{"compound": "Zr2Ni2Si (zirconium nickel silicide)", "space_group": "Immm, #71", "method": "r²SCAN", "phonon-limited resistivity at 300 K [μΩ cm]": 49.0}
{"compound": "LiSbTe2", "space_group": "R-3m, #166", "method": "M06-SX", "theoretical smallest direct gap [eV]": 1.422}
{"compound": "intermetallic Mg3Zn3Y4Mn2", "space_group": "I4/mmm, #139", "method": "DFT-LDA", "net magnetic moment [μB/atom]": 0.58}
{"compound": "LaSc2Ga3", "space_group": "P4/mmm", "system": "+1.6% biaxial strain in the (001) plane", "method": "r²SCAN", "remark": "without LO-TO splitting", "highest zone-center phonon frequency [cm-1]": 228}
{"compound": "Ti2Au", "space_group": "I4/mmm", "method": "GGA-PBEsol", "elastic constant C13 [GPa]": 141.3, "elastic constant C33 [GPa]": 177.3, "elastic constant C44 [GPa]": 98.71, "Poisson's ratio (Hill average)": 0.338, "longitudinal speed of sound in a polycrystal [km/s]": 4.763, "transverse speed of sound in a polycrystal [km/s]": 2.358}
{"compound": "HgGaF4 (mercury gallium fluoride)", "space_group": "P-1, #2", "method": "rVV10", "volume [Å³/atom]": 14.7}
{"compound": "Na2HgBr2I2", "space_group": "P1", "system": "on the lattice of Ag2HgBr2I2", "method": "evGW@r2SCAN", "theoretical band gap [eV]": 5.04}
{"compound": "Tl2PtBr4Cl2", "space_group": "I4/mmm, #139", "method": "r²SCAN", "density [g/cm³]": 6.256, "mean distance to the nearest neighbour [Å]": 2.677, "lattice constant a [Å]": 7.261, "lattice constant c [Å]": 10.01, "mean distance from Cl to its nearest neighbour [Å]": 2.334, "mean distance from Br to its nearest neighbour [Å]": 2.479}
{"compound": "Nb3In", "space_group": "Pm-3n", "system": "at 6 GPa", "method": "MACE-MPA-0 (machine-learned potential)", "remark": "without LO-TO splitting", "highest zone-center phonon frequency [cm-1]": 144}
{"compound": "CdZn3SeTe3", "space_group": "R3m", "method": "GGA-PBEsol", "remark": "doubtful", "mean electronic relative permittivity": 8.883, "long-wavelength refractive index (mean over directions)": 2.980}
{"compound": "CaLa2SnO6", "space_group": "R3", "method": "r²SCAN", "mean electron effective mass [m_e]": 0.70}
{"compound": "alpha-vanadia", "space_group": "Pmmn, #59", "system": "(100) biaxial strain, ε_∥ = +3%, ε_⊥ = 0", "lab value": "unstrained V2O5 (Pmmn): optical gap = 2.31 eV (powder, diffuse reflectance)", "method": "r2SCANh", "theoretical band gap [eV]": 3.16}
{"compound": "YZnSbS", "space_group": "R-3m, #166", "method": "PET-OMAD-S+D3(BJ) (machine-learned potential)", "elastic constant C11 [GPa]": 95.99, "elastic constant C12 [GPa]": 60.78, "elastic constant C13 [GPa]": 45.38, "elastic constant C33 [GPa]": 106.5, "elastic constant C44 [GPa]": -14.19}
{"compound": "intermetallic BaPtGa3", "space_group": "I4mm, #107", "method": "r²SCAN", "volume [Å³/atom]": 21.8}
{"compound": "Ba2HfS2Se2", "space_group": "I4/mmm, #139", "system": "(001) biaxial strain, ε_∥ = +2.4%, ε_⊥ = 0", "method": "HSE", "theoretical smallest direct gap [eV]": 1.585, "energy relative to the unstrained cell [meV/atom]": 14.63, "mean in-plane stress, positive in tension [GPa]": 3.171}
{"compound": "Sc3HfZr2P6 (scandium hafnium zirconium phosphide)", "space_group": "C2/m, #12", "method": "N12", "formation energy [eV/atom]": -1.47}